Calculated properties

LiAgPb₂I₆ (space group R3) / DFT-PBEsol / lowest optical phonon at the zone centre (negative if imaginary): 30.77 cm⁻¹ / mean electronic relative permittivity: 6.489 / long-wavelength refractive index (mean over directions): 2.547
MoRu₂Ni (space group P6̄m2), P = 3 GPa / vdW-DF-cx / density of states within about 0.2 eV of the Fermi level: 1.315 states/eV per atom / mean Fermi velocity: 3.102 10⁵ m/s
CaGa₂S₂Se₂ (space group Cccm) / DFT-r2SCAN / lowest optical phonon at the zone centre (negative if imaginary): 52.87 cm⁻¹
In₄Se₅S (space group Cm), under uniaxial strain of +2.4% in the [010] direction / SOGGA11 / calculated band gap: 0.82 eV
zinc-blende GaSb (space group F-43m), at 1 GPa / PET-OMAD-S (machine-learned potential) / longitudinal speed of sound in a polycrystal: 3.924 km/s / transverse speed of sound in a polycrystal: 2.144 km/s / elastic Debye temperature: 234.6 K; vs experiment: GaSb (F-43m) at ambient pressure: longitudinal speed of sound 4.3 km/s, transverse speed of sound 2.52 km/s; GaSb (zincblende, F-43m) at ambient pressure: Debye temperature 266 K (300 K)
KGeSb (space group P3m1) / BEEF-vdW / shear modulus (Hill average): 14.69 GPa / Young's modulus (Hill average): 36.60 GPa / elastic constant C11: 53.14 GPa / elastic constant C12: 12.61 GPa / elastic constant C13: 13.77 GPa / elastic constant C33: 33.77 GPa
AlGa (space group P6̄m2) / DFT-PBEsol / density of states within about 0.2 eV of the Fermi level: 0.424 states/eV per atom
SrCaAg₂P₂ (space group P3̄m1) / DFT-HSE06 / calculated smallest direct gap: 0.933 eV
Sr₂SeTe (space group P4/mmm) / DFT-r2SCAN / volume: 34.4 Å³/atom
Co₂B (space group I4/mcm) / r²SCAN+rVV10 / volume: 8.5 Å³/atom; vs experiment: volume 8.85 Å³/atom (diffraction)
ScTiIr₂ (space group Cmmm) / DFT-r2SCAN / density of states within about 0.2 eV of the Fermi level: 0.546 states/eV per atom / mean Fermi velocity: 4.720 10⁵ m/s / Drude plasma energy (mean over directions): 5.019 eV / resistivity times mean free path, ρλ (mean over directions): 10.81 10⁻¹⁶ Ω m²
BaSbO2Cl (space group Cmcm) / r²SCAN+D3(BJ)-ATM / static dielectric constant: 10.2
RhPdAs (space group F4̄3m) / PET-OMat-S (machine-learned potential) / bulk modulus: 149 GPa
Hf₃TaP (space group Pm3̄m) / DFT-HSE06 / Poisson's ratio (Hill average): 0.267 / longitudinal speed of sound in a polycrystal: 4.575 km/s / transverse speed of sound in a polycrystal: 2.581 km/s / elastic Debye temperature: 306.6 K
BaCa (space group Fd-3m), on the lattice of BaSr / DFT-r2SCAN / mean distance to the nearest neighbour: 4.274 Å / mean distance from the Ca site to its 8 nearest neighbours: 4.274 Å
K₂MgSiS₄ (space group I4̄2m) / DFT-PBEsol / bulk modulus: 29 GPa
PbBeZn2S4 (space group P3m1) / LC-ωPBE / calculated band gap: 5.61 eV
HfTa₂CN₂ (space group I4mm) / DFT-r2SCAN / density of states within about 0.2 eV of the Fermi level: 0.257 states/eV per atom / Drude plasma energy (mean over directions): 7.690 eV / Drude plasma energy (in the basal plane): 9.312 eV / Drude plasma energy (along c): 1.995 eV / resistivity times mean free path, ρλ (mean over directions): 8.400 10⁻¹⁶ Ω m² / resistivity times mean free path, ρλ (in the basal plane): 5.768 10⁻¹⁶ Ω m²
MgRuGa (space group Pmmm), biaxially strained by +1.6% in the (100) plane / DFT-HSE06 / calculated band gap: 0.00 eV
Sn3SiO8 (space group P3) / rigid-ion Morse (force field) / shear modulus (Hill average): 7.44 GPa / Young's modulus (Hill average): 21.27 GPa / highest zone-centre vibration of the computed cell: 992.1 cm⁻¹ / Poisson's ratio (Hill average): 0.429
W₃Zn₂CdGa₆ (space group Fmmm) / DFT-HSE06 / volume: 15.2 Å³/atom
Ti₄MoV₃C₄ (space group R3m) / AM05 (remark: doubtful: it includes the strain energy of another functional's geometry) / formation energy: -0.48 eV/atom
Sn₂Pb₃GeTe₆ (space group P1) / SevenNet-l3i5 (machine-learned potential) / bulk modulus: 34 GPa
H₂HgF₄ (space group C2/m) / r²SCAN+D3(BJ) / lowest optical phonon at the zone centre (negative if imaginary): 86.08 cm⁻¹
Nb5Ni (space group Cmmm), at 20 GPa / DFT-r2SCAN / volume: 15.3 Å³/atom; vs experiment: Nb5Ni (Fd-3m) at ambient pressure: volume 16.44 Å³/atom (diffraction)
YTiInAl (space group P4mm) / WC (remark: not the ground state) / net magnetic moment: 0.21 μB/atom
Ca₇LaZn₂ (space group Amm2) / SevenNet-0 (machine-learned potential) / shear modulus (Hill average): 9.15 GPa / Young's modulus (Hill average): 23.99 GPa / highest zone-centre vibration of the computed cell: 151.2 cm⁻¹ / energy of mixing from Ca4Zn and La4Zn in the I4/mmm structure: 25.22 meV/atom / Poisson's ratio (Hill average): 0.311 / longitudinal speed of sound in a polycrystal: 3.566 km/s
MgHfIr₂ (space group Fm3̄m) / DFT (LDA) / calculated band gap: 0.00 eV
TaWMoAs₃ (space group R3), fixed TaWMoP₃ cell / DFT-PBEsol / density of states within about 0.2 eV of the Fermi level: 0.479 states/eV per atom / Drude plasma energy (mean over directions): 4.861 eV / Drude plasma energy (in the basal plane): 4.242 eV / Drude plasma energy (along c): 5.908 eV / resistivity times mean free path, ρλ (mean over directions): 11.49 10⁻¹⁶ Ω m² / resistivity times mean free path, ρλ (in the basal plane): 13.84 10⁻¹⁶ Ω m²
PdRuF₆ (space group R3̄), biaxially strained by +0.5% in the (0001) plane / DFT-r2SCAN / lowest optical phonon at the zone centre (negative if imaginary): -857.3 cm⁻¹
Co₄HfZrSi₄ (space group Cmmm) / DFT-PBEsol / phonon-limited resistivity at 300 K: 12.6 μΩ cm
Ti₃S (space group R3̄c) / PET-OMat-S (machine-learned potential) / lowest optical phonon at the zone centre (negative if imaginary): 44.22 cm⁻¹